Simulation summary

Crystal; Symmetry; Method; Volume [A^3/atom]; experiment
barium hafnium tantalum selenide (Ba3HfTa2Se9); No. 194; r2SCAN+U; 28; -
Be4HgSTe4; No. 160; r²SCAN; 23; -
O4SeZr; No. 62; r2SCAN+D4; 15; -
copper zinc nickel telluride (Cu2ZnNiTe4); No. 121; r2SCAN+rVV10; 25; -
CrRu5B12; P-6m2; r²SCAN; 9; -
cadmium vanadium oxide (CdV4O11); No. 12; r²SCAN; 12; -
Ca2ZrN2; P-3m1; r²SCAN; 17; -
AcTe; Pm-3m; r²SCAN; 34; -
Bi2O3; Pa-3; r²SCAN; 18; Bi2O3 (P-421c): volume 16.91 Å³/atom (diffraction)
ordered Sc0.25Ga0.75N; No. 186; HSE; 12; -
palladium gallium arsenide (PdGaAs); No. 216; r²SCAN; 18; -
lithium copper silver antimonide (Li4CuAgSb2); No. 115; r²SCAN; 17; -
cadmium zinc phosphide (CdZn2P2); No. 164; r²SCAN; 18; -
rock-salt NZr; -; GGA-PBEsol; 12; volume 11.99 Å³/atom (diffraction)
sodium copper oxide (NaCu3O2); No. 72; r²SCAN; 13; -
titanium platinum nitride (Ti3PtN); No. 221; r²SCAN; 14; -
F10Ga4O2; No. 12; r2SCAN+rVV10; 12; -
aluminum titanium vanadium nitride (AlTi3V2N3); No. 123; r²SCAN; 11; -
scandium hydride (ScH3); No. 167; r²SCAN; 11; -
neodymium bismuth telluride (Nd2BiTe4); No. 74; r2SCAN+rVV10; 36; -
AlGeN3Zn; No. 21; r²SCAN; 11; -
ordered Hg0.5Zn0.5Te; No. 122; HSE; 32; -
Pb2MnO4; P-421c; r2SCAN+U; 15; volume 14.98 Å³/atom (diffraction)
Al6Ga2P6S3; No. 36; r2SCANh; 21; -
AlO4Sb; No. 113; HSE; 10; -
U2Mo2C3; C2/m; r²SCAN; 14; -
HgSb2; Pna21; r²SCAN; 36; -
ytterbium boride (YbB2); No. 191; r²SCAN; 12; volume 11.38 Å³/atom (diffraction)
Co3Ni2; R-3m; r²SCAN; 11; -
HLiS; No. 129; vdW-DF-cx; 17; HLiS (Ama2): volume 15.90 Å³/atom (diffraction)
beryllium rhenium oxide (BeRe2O8); No. 164; vdW-DF3-opt2; 14; -
zirconium aluminum nitride (Zr2AlN); No. 194; r²SCAN; 16; -